DFT results

Within r2SCAN+rVV10 with HSE06 band edges, the α-Ge3N4(10-10)/SiO2(100) [P4_12_12] interface is found to have a hole barrier from Ge3N4 into SiO2 of 2.32 eV and an electron barrier from SiO2 into Ge3N4 of -1.41 eV.
Within r2SCAN+rVV10, cubic Ca(111) on an orthorhombic LaYO3(110) substrate (remark: this method failed a lab check: work of separation) is found to have an interface separation energy of 1.07 J/m².
Within r2SCAN, the a-HfO2–Ir3Ca interface (remark: a learned potential made the glass) is found to have a Φm,vac (separated metal slab) of 2.65 eV and a work of separation W_sep without relaxation of 2.61 J/m².
Within r2SCAN+rVV10, Mo2C (Pbcn) is found to have an incompressibility of 315 GPa. Measurements on it find a bulk modulus of 307 GPa (by high-pressure x-ray diffraction).